{"compound": "MoCuAl4", "space_group": "#166", "method": "DFT-PBEsol", "volume [Å³/atom]": 16.6}
{"compound": "Ir2Au5", "space_group": "C2/m", "method": "DFT-PBEsol", "volume [Å³/atom]": 16.2}
{"compound": "La2Zr2O5Se2", "space_group": "#139", "system": "6 GPa", "method": "DFT-PBEsol", "volume [Å³/atom]": 17.5}
{"compound": "NaBaTeF", "space_group": "#129", "method": "N12", "volume [Å³/atom]": 27.1}
{"compound": "Sc3Se2S", "space_group": "#71", "method": "DFT-r2SCAN", "volume [Å³/atom]": 19.5}
{"compound": "PdPtSn2", "space_group": "#31", "method": "DFT-HSE06", "volume [Å³/atom]": 19.3}
{"compound": "chalcopyrite CuInS2", "space_group": "I-42d", "system": "-1.5% biaxial strain in the (001) plane", "method": "PET-MAD-S 1.6 (machine-learned potential)", "volume [Å³/atom]": 21.0, "experimental value": "unstrained CuInS2 (I-42d): volume = 21.22 Å³/atom (diffraction)"}
{"compound": "Ba2Ca4HfO8", "space_group": "I4/mmm", "method": "DFT-r2SCAN", "volume [Å³/atom]": 17.0}
{"compound": "Zn2SeTe", "space_group": "R-3m", "method": "DFT-HSE06", "volume [Å³/atom]": 21.2}
{"compound": "Pd2PtAg", "space_group": "#123", "method": "EAM (force field)", "volume [Å³/atom]": 15.2}
{"compound": "PdPtTe10", "space_group": "#2", "method": "DFT-r2SCAN", "volume [Å³/atom]": 29.5}
{"compound": "Hf2Nb4CN5", "space_group": "#156", "method": "DFT-PBEsol", "volume [Å³/atom]": 10.9}